Simulation summary

HSE06 run on 3R-silver indium oxide finished: theoretical minimum direct energy gap = 2.54 eV, crystallographic density D_x = 7.14 g/cm^3, formation energy ΔE_cp relative to the most competing phases = -30 meV/atom; vs observed: smallest direct gap 3.0 eV (3-layer polytype, powder, diffuse reflectance)
HSE06 run on orthorhombic ordered CuGaTe₁.₅S₀.₅ in Fmm2 finished: theoretical minimum direct energy gap = 0.84 eV
HSE06 run on Pr2Ti2O5S2 in I4/mmm (remark: 4f levels left out) finished: theoretical minimum direct energy gap = 2.05 eV
r2SCAN+rVV10 run on orthorhombic CsSrAsS₄ in Pnma finished: theoretical minimum direct energy gap = 2.46 eV
HSE06 run on alpha-gallium oxide finished: theoretical minimum direct energy gap = 4.88 eV; vs observed: smallest direct gap 5.32 eV (corundum)
HSE06 run on K2Se in Pnma finished: theoretical minimum direct energy gap = 2.88 eV
HSE06 run on monoclinic (HF)₂(NOF₃) in Pm finished: theoretical minimum direct energy gap = 7.40 eV
HSE06 run on hexagonal ScAlO₃ (scandium aluminate) in P6₃/mmc finished: theoretical minimum direct energy gap = 6.30 eV
r2SCAN+rVV10 run on rhombohedral CaMgGaP₂ in R3̄m finished: theoretical minimum direct energy gap = 0.60 eV
HSE06 run on triclinic PbGa₂GeS₆ in P1 finished: theoretical minimum direct energy gap = 3.64 eV; vs observed: PbGa2GeS6 (Fdd2): band gap 2.37 eV
HSE06 run on orthorhombic TlIn₃Br₄ in Pmm2 finished: theoretical minimum direct energy gap = 1.86 eV
r2SCAN run on Ca2InS2I3 in C2/m finished: theoretical minimum direct energy gap = 1.95 eV
HSE06 run on GeH2·NH3·H2O in P21 finished: theoretical minimum direct energy gap = 3.79 eV
HSE06 run on tetragonal Rb₂CdTiO₄ in I4̄ finished: theoretical minimum direct energy gap = 4.82 eV
HSE06 run on CdSb2O4 in C2/m finished: theoretical minimum direct energy gap = 3.49 eV
HSE06 run on hexagonal ordered Cs₀.₅K₂Li₀.₅Sb in P6₃/mmc finished: theoretical minimum direct energy gap = 1.21 eV
HSE06 run on CaZnTi2O6 in P42mc finished: theoretical minimum direct energy gap = 3.62 eV
HSE06 run on Y2WO6 in P2/c finished: theoretical minimum direct energy gap = 4.89 eV
r2SCAN+rVV10 run on hexagonal BaTiS₃ (barium titanium sulfide) in P6₃mc finished: theoretical minimum direct energy gap = 0.15 eV; vs observed: BaTiS3 (quasi-1D hexagonal, P63cm): band gap 0.28 eV (optical absorption)
r2SCAN run on rhombohedral Ba₃Pb₅S₈ in R3m finished: theoretical minimum direct energy gap = 1.75 eV
HSE06 run on SrClF in P-62m finished: theoretical minimum direct energy gap = 7.30 eV
r2SCAN run on orthorhombic CsRbSeO₄ in Cmcm finished: theoretical minimum direct energy gap = 4.59 eV
HSE06 run on InAl(BO3)2 in R-3 finished: theoretical minimum direct energy gap = 6.10 eV, crystallographic density D_x = 4.73 g/cm^3, formation energy ΔE_cp relative to the most competing phases = 7 meV/atom
r2SCAN run on NaOH in R3m finished: theoretical minimum direct energy gap = 4.28 eV
HSE06 run on tetragonal ZnInGaS₄ in I4̄ finished: theoretical minimum direct energy gap = 3.05 eV, crystallographic density D_x = 3.88 g/cm^3, formation energy ΔE_cp relative to the most competing phases = -3 meV/atom
r2SCAN run on monoclinic LiSH (lithium hydrosulfide) in Cc finished: theoretical minimum direct energy gap = 4.00 eV
HSE06 run on monoclinic NbSCl₂ in C2 finished: theoretical minimum direct energy gap = 1.70 eV
HSE06 run on CsK2As7P4 in P-1 finished: theoretical minimum direct energy gap = 2.25 eV
HSE06 run on rhombohedral Na₃TlF₆ in R3 finished: theoretical minimum direct energy gap = 5.49 eV
HSE06 run on tetragonal K₃PdC₂F in P4/mmm finished: theoretical minimum direct energy gap = 1.89 eV
HSE06 run on AlNCl4 in C2/m finished: theoretical minimum direct energy gap = 4.33 eV
HSE06 run on monoclinic KGeBrCl₂ in P2₁/m finished: theoretical minimum direct energy gap = 3.99 eV